crystal	space group	case	method	atomic volume [Å³ per atom]	expt.
RuNiCuAl3	P4mm, #99	-	MACE-MPA-0 (machine-learned potential)	13.0	-
β-beryllia	-	biaxial ε∥ = +1.2%, (100) plane	PBEsol	7.3	unstrained BeO (P42/mnm): volume 6.97 Å³/atom (diffraction)
In4AlAsBi4	R3m	-	SOGGA	34.3	-
Ni2In-type strontium fluoride	-	-	PBEsol	13.9	SrF2 (Fm-3m): volume 15.54 Å³/atom (diffraction)
KSnSeS2	P1, #1	-	r2SCAN+D3(BJ)	28.1	-
Sr4N2BrI	R-3m	-	HSE06	25.8	-
MgPt5	Cmmm, #65	under uniaxial strain of +1.5% in the [100] direction	EAM (force field)	15.5	-
Ti3Co2Cu	P-3m1, #164	-	r2SCAN+rVV10	13.6	-
Rb2AsPS4	P1, #1	-	optPBE-vdW	31.1	-
beta-tellurium trioxide	-	biaxial ε∥ = -3%, (11-20) plane	r2SCAN	11.0	unstrained TeO3 (R-3c): volume 11.35 Å³/atom (diffraction)
B2 NiAl	Pm-3m	-1% uniaxial strain along [110]	EAM (force field)	11.3	unstrained NiAl (Pm-3m): volume 11.96 Å³/atom (diffraction)
RuPt3	Cmmm, #65	-	vdW-DF2	16.8	-